When ZrBi$_{2}$BaO$_{6}$ in R-3, no. 148 (pressurized to 3 GPa) is calculated with LDA, the atomic volume is 16.0 Å³/atom.
When CdAuLaSb$_{2}$ in P3m1, no. 156 is calculated with PET-MAD-S 1.6 (machine-learned potential), the atomic volume is 29.8 Å³/atom.
When InSiS$_{3}$ in P-31m, no. 162 is calculated with BEEF-vdW, the atomic volume is 23.9 Å³/atom.
We ran HISS on Al$_{4}$Ga$_{2}$N$_{3}$As$_{3}$ in Cm, no. 8 and found that its atomic volume is 15.8 Å³/atom.
Experimentally, AlAs (F-43m) has a volume of 22.67 Å³/atom (diffraction). We ran PET-MAD-S 1.6 (machine-learned potential) on rock-salt AlAs in Fm-3m and found that its atomic volume is 18.3 Å³/atom.
When TiZrAs in I4/mmm, no. 139 is calculated with PBEsol, the atomic volume is 17.2 Å³/atom.
We ran MS-B86bl on CuZnBaSi in R3m, no. 160 and found that its atomic volume is 22.5 Å³/atom.
When Sn$_{2}$La in P-3m1, no. 164 is calculated with PBEsol, the atomic volume is 29.0 Å³/atom.
When HfPd2Ag in P4/mmm is calculated with r²SCAN+D3(BJ)-ATM+SOC, the atomic volume is 16.6 Å³/atom.
We ran HSE06 on AlLa$_{2}$CaO in P4/mmm, no. 123 and found that its atomic volume is 24.6 Å³/atom.
When Al$_{2}$NiTa in P4/mmm, no. 123 is calculated with PET-OMat-S (machine-learned potential), the atomic volume is 14.3 Å³/atom.
We ran PET-OMat-S (machine-learned potential) on PNO in I212121 and found that its atomic volume is 13.0 Å³/atom.
We ran PET-OMat-S (machine-learned potential) on Mo$_{4}$HfTa in P-3m1, no. 164 and found that its atomic volume is 16.9 Å³/atom.
When MoW$_{4}$Nb in C2/m, no. 12 (+3% uniaxial deformation along [010]) is calculated with HSE06, the atomic volume is 16.2 Å³/atom.
When Ru$_{3}$Cr in Pm-3m, no. 221 is calculated with HSE06, the atomic volume is 12.8 Å³/atom.
When Sc$_{8}$Si$_{5}$C in I-4, no. 82 is calculated with r2SCAN, the atomic volume is 18.6 Å³/atom.
We ran BEEF-vdW on VHf$_{2}$N$_{3}$ in Immm, no. 71 and found that its atomic volume is 11.0 Å³/atom.
When CuAlHf2O6 in R3 (at 8 GPa) is calculated with PBEsol, the atomic volume is 10.5 Å³/atom.
We ran HSE06 on PbTa$_{2}$ in I4/mmm, no. 139 (-2.4% (110) biaxial strain) and found that its atomic volume is 19.0 Å³/atom.
We ran MS0 on Al$_{2}$PAs in P-4m2, no. 115 (pressurized to 2 GPa) and found that its atomic volume is 21.3 Å³/atom.
When HfTeS$_{4}$ in C2/m, no. 12 is calculated with rev-vdW-DF2, the atomic volume is 23.4 Å³/atom.
When Ag$_{2}$LaAl in R-3m, no. 166 is calculated with HSE06, the atomic volume is 22.8 Å³/atom.
When Bi$_{2}$K$_{2}$O$_{2}$SSe in P4mm, no. 99 is calculated with BEEF-vdW, the atomic volume is 22.6 Å³/atom.
We ran AM05 on PdSr in Cmcm, no. 63 and found that its atomic volume is 26.6 Å³/atom.